First-principles data

zinc-blende AlP (No. 216)
functional: rev-vdW-DF2
lattice constant a: 5.492 Å
observed: a = 5.451 Å (sphalerite, 298 K)

NaBaP3O9 (P212121)
functional: DFT-PBE
lattice constant a: 5.896 Å
lattice constant b: 11.268 Å
lattice constant c: 12.481 Å
observed: a = 5.785, b = 11.055, c = 12.278 Å (diffraction, on the paper's own axes)